Simulation summary

scheelite-type ScVO4 (I41/a), +2% biaxial strain in the (110) plane by r²SCAN (remark: without LO-TO splitting) → highest phonon wavenumber at q = 0 (without LO–TO splitting) 853 1/cm; vs lab value: unstrained ScVO4 (I41/a): highest zone-centre phonon = 826.1 cm⁻¹ (powder, Raman)
RhPt₅ (Cmmm), +3% biaxial strain in the (010) plane by PBEsol (remark: without LO-TO splitting) → highest phonon wavenumber at q = 0 (without LO–TO splitting) 190 1/cm